Calculated properties

| Formula | Symmetry | Case | experiment | Theory | Remark | V/N [Å³ per atom] |
|---|---|---|---|---|---|---|
| Sr3Sc4O9 | R-3m | - | - | SevenNet-0 (machine-learned potential) | - | 14 |
| full-Heusler TaFe2Al | - | +1.6% (110) biaxial strain | - | r2SCAN | - | 13 |
| TaNbNi | Cmmm, #65 | - | - | r2SCAN | - | 15 |
| YCd2PO6 | R-3, #148 | - | - | HISS | - | 11 |
| SrLaAsS | R3m, #160 | - | - | HSE06 | - | 29 |
| LaBiO2Se | P21/m | -3% uniaxial strain along [001] | - | r2SCAN | - | 21 |
| zircon-type ScVO4 | I41/amd | - | volume = 11.79 Å³/atom (296 K, diffraction) | PET-OMAD-S+D3(BJ) (machine-learned potential) | - | 11 |
| cubic indium phosphide | F-43m, #216 | under uniaxial strain of +0.8% in the [110] direction | unstrained InP (F-43m): volume = 25.41 Å³/atom (diffraction) | Vashishta (force field) | - | 25 |
| Rb4H4TeS3 | Cm | - | - | r2SCAN | - | 26 |
| Ga4Al2N4SbP | Cm, #8 | - | - | r2SCAN | - | 15 |
| TaNbRu3 | Cmcm, #63 | - | - | r2SCAN | - | 16 |
| CdHgSe2 | Cm, #8 | - | - | PET-MAD-S 1.6+D3(BJ) (machine-learned potential) | - | 29 |
| GeSi5N8 | F-43m | +0.8% uniaxial strain along [111] | - | HSE06 | - | 8 |
| Ba2CrNbS6 | Fm-3m, #225 | - | - | MS1 | not the ground state | 23 |
| BaAu3Si | I4mm, #107 | - | - | r2SCAN | - | 23 |
| silicon diselenide (SiSe2) | Ibam, #72 | - | - | PBEsol | - | 29 |